Computed values

DFT-PBEsol gives Ta3SnS6 (space group P63/mcm) (-2.4% biaxial strain in the (11-20) plane) an average volume per atom of 19.8 A^3/atom.
MACE-MPA-0 (machine-learned potential) predicts that VCoSi (space group F-43m) has an average volume per atom of 13.6 A^3/atom. In experiments on VCoSi (Pnma), the volume is 12.23 Å³/atom (293 K, diffraction).
vdW-DF gives AuCuCd2Si2 (space group F222, orthorhombic) an average volume per atom of 19.4 A^3/atom.
DFT-PBE gives VTa2MoSi8 (space group P4/mmm) an average volume per atom of 14.0 A^3/atom.
DFT-PBE predicts that MgHg<sub>3</sub>S<sub>3</sub>Se (space group R3m) has an average volume per atom of 26.9 A^3/atom.
DFT-PBE gives In<sub>2</sub>Al<sub>2</sub>P<sub>3</sub>As (space group R3m) (under biaxial strain of -3.6% in the (0001) plane) an average volume per atom of 22.9 A^3/atom.
DFT-r2SCAN gives YSc2InN4 (space group P2/m) (-0.5% uniaxial strain along [001]) an average volume per atom of 12.5 A^3/atom.
optB88-vdW predicts that Ti<sub>3</sub>Mo<sub>3</sub>Al<sub>4</sub> (space group Amm2) has an average volume per atom of 15.8 A^3/atom.
DFT-PBEsol predicts that Sn<sub>2</sub>GeSeTe<sub>2</sub> (space group P-3m1) (under biaxial strain of -0.8% in the (0001) plane) has an average volume per atom of 27.4 A^3/atom.
rev-vdW-DF2 predicts that AlB<sub>5</sub>N<sub>4</sub>P<sub>2</sub> (space group Cm) (at a pressure of 4 GPa) has an average volume per atom of 11.2 A^3/atom.
DFT-PBE predicts that IrPt3Si4 (space group Pm) (-2.25% biaxial strain in the (001) plane) has an average volume per atom of 14.7 A^3/atom.
MACE-MPA-0 (machine-learned potential) gives YTiGe (space group P4/nmm) (under biaxial strain of -2.4% in the (001) plane) an average volume per atom of 20.2 A^3/atom. In the lab, unstrained YTiGe (P4/nmm) shows a volume of 20.85 Å³/atom (diffraction).
DFT-PBE predicts that GaAl4P5 (space group Imm2) (+1% uniaxial strain along [010]) has an average volume per atom of 21.0 A^3/atom.
MACE-MPA-0 (machine-learned potential) predicts that Ta<sub>3</sub>NbC<sub>4</sub> (space group Cmmm) (-3% strain applied along the [010] axis) has an average volume per atom of 11.1 A^3/atom.
DFT (LDA) gives InGaSeTe (space group R3m) (-2% biaxial strain in the (0001) plane) an average volume per atom of 28.2 A^3/atom.
DFT-PBEsol gives AuGaO<sub>3</sub> (space group C2/c) an average volume per atom of 12.0 A^3/atom.
DFT-PBEsol gives zinc sulphide (ZnS) (space group P6<sub>3</sub>mc) (under biaxial strain of +3% in the (0001) plane) an average volume per atom of 20.0 A^3/atom. Experimentally, unstrained ZnS (10-layer polytype, P63mc) has a volume of 19.76 Å³/atom (diffraction).
PET-OMat-S (machine-learned potential) gives Hf2Zr5N7 (space group C2/m) (+2.4% biaxial strain in the (010) plane) an average volume per atom of 12.4 A^3/atom.
PBE+D3(BJ) predicts that CdZnSe<sub>2</sub> (space group R3m) (under biaxial strain of -1% in the (0001) plane) has an average volume per atom of 25.1 A^3/atom.
DFT-PBE gives ScBN<sub>2</sub> (space group R3m) an average volume per atom of 10.1 A^3/atom.
SCAN gives BaCaZr2O6 (space group P4/mmm) an average volume per atom of 14.3 A^3/atom.
DFT-PBEsol predicts that SbGa<sub>2</sub>AlN<sub>4</sub> (space group P3m1) has an average volume per atom of 12.5 A^3/atom.
RPBE predicts that Sn2GeSe3 (space group P-3m1) has an average volume per atom of 27.8 A^3/atom.
DFT-PBEsol gives potassium metal (K) (space group R-3m) an average volume per atom of 71.1 A^3/atom. Experiment gives K (Im-3m) a volume of 72.23 Å³/atom (78 K, diffraction).
DFT-PBEsol predicts that Ag<sub>3</sub>AuCu<sub>2</sub>Sn<sub>2</sub> (space group Amm2) has an average volume per atom of 16.9 A^3/atom.
DFT-PBEsol predicts that NbV<sub>3</sub>O<sub>8</sub> (space group P2/m) has an average volume per atom of 10.3 A^3/atom.
optB86b-vdW predicts that MoWS<sub>2</sub>Se<sub>2</sub> (space group P-6m2) has an average volume per atom of 19.2 A^3/atom.
PET-MAD-S 1.6 (machine-learned potential) gives Ga<sub>3</sub>Sc<sub>2</sub>Sb<sub>5</sub> (space group Imm2) an average volume per atom of 31.8 A^3/atom.
DFT-PBEsol predicts that Cd5S3Se2 (space group R-3m) has an average volume per atom of 20.8 A^3/atom.
DFT (LDA) gives In<sub>2</sub>AsSb (space group P-4m2) an average volume per atom of 30.5 A^3/atom.
DFT-PBEsol predicts that CdHg2ZnTe4 (space group Pmm2) has an average volume per atom of 32.8 A^3/atom.
DFT-PBEsol predicts that GdCu<sub>5</sub> (space group P6/mmm) (+2% strain applied along the [11-20] axis) has an average volume per atom of 14.6 A^3/atom. In the lab, unstrained GdCu5 (P6/mmm) shows a volume of 14.93 Å³/atom (diffraction).